1. dititanium carbide (Ti₂C) (space group Fd-3m, No. 227): r²SCAN shear modulus 80 GPa, Young's modulus 203 GPa
2. V5Co (space group Cmmm): r²SCAN magnetic moment 0.0 μB per atom
3. diamond cubic Si (space group Fd-3m): r²SCAN+rVV10 volume 20 Å³ per atom; vs experimental value: volume 20.02 Å³/atom (300 K, diffraction)
4. Ba4 Bi2 O9 (101) surface (space group P-1, No. 2): r²SCAN surface energy 0.7 J/m²
5. orthorhombic yttrium nickelate perovskite (121) surface: r²SCAN surface energy 1.4 J/m²
6. YScO2(O2) (space group Cm): r²SCAN magnetic moment 0.0 μB per atom
7. Cr1 S5 Sr3 (space group P6₃/mcm, No. 193): r²SCAN largest atomic moment 2.70 μB, magnetisation 0.00 T, size of the spin polarisation at Fermi level 0.00 %, lead of parallel spins over the best other order -46 meV per magnetic atom
8. cesium hexafluorocobaltate(IV) (Cs₂CoF₆) (space group Fm-3m, No. 225), (331) surface plane, without spin polarization: r²SCAN work function 7.1 eV
9. Rb3Au2Br (space group I4/mmm): r²SCAN density 4.82 g/cm³, energy above competing phases 55 meV/atom, cohesive energy 2.56 eV/atom
10. CsCl-type ScAl: r²SCAN magnetic moment 0.0 μB per atom
11. Ge3 Mn5 (space group P6₃/mcm, No. 193): r²SCAN calculated band gap 0.0 eV; vs experimental value: band gap 0 eV (metallic, no gap)
12. Au4 Ti1 (space group I4/m, No. 87): r²SCAN bulk modulus 158 GPa
13. Nb1 Ni9 Sc2 (113) surface (space group P4/mmm, No. 123): r²SCAN work function 4.4 eV
14. Tc3Rh (space group P63/mmc): r²SCAN magnetic moment 0.0 μB per atom
15. B1 magnesium selenide: r²SCAN+rVV10 formation energy -1.5 eV per atom; vs experimental value: formation enthalpy -272 kJ/mol (NaCl type (B1), 298 K)
16. In5 Pt1 Tb1 (space group P4/mmm, No. 123): r²SCAN shear modulus 29 GPa, Young's modulus 78 GPa